Calculated properties

WBC in P2/c (superlattice with a 2 + 2 repeat) was studied in vdW-DF3-opt1, where its density of states within about 0.4 eV of the Fermi level equals 0.336 states/eV per atom.

Within DFT-r2SCAN, NbCd₃ in Pm3̄m is found to have an energy of formation of 0.1 eV per atom.

Within TASK, CaSb₂O₄ in C2/m is found to have an onset of strong absorption (10 per μm) of 4.739 eV, a reflectance at 589 nm of 12.10 %, a refractive index at 589 nm of 2.067, an extinction coefficient at 589 nm of 0.000, a refractive index at 193 nm of 2.197 and an extinction coefficient at 193 nm of 1.039.

When MoS2 (P63/mmc) is measured, the formation enthalpy is -276 kJ/mol, or -0.952 eV per atom. MoS2 in R-3m was studied in DFT-r2SCAN (remark: doubtful: it includes the strain energy of another functional's geometry), where its energy of formation equals -0.7 eV per atom.

When GeS2 (phase not stated) is measured, the cohesive energy is 3.63 eV per atom (heats of formation). 1T-GeS₂ in P3̄m1 was studied in AFQMC, where its cohesive energy equals 3.618 eV/atom.

Within PET-OMat-S (machine-learned potential), MnFeB in P4/mbm (superlattice with a 1 + 1 repeat) is found to have a bulk modulus of 174 GPa.

Within SCAN, rutile NbO₂ in P4₂/mnm is found to have a density of states within about 0.4 eV of the Fermi level of 0.429 states/eV per atom.

LaYN₂ in P4/mmm (superlattice with a 1 + 1 repeat) was studied in DFT-r2SCAN, where its volume equals 17 Å³ per atom.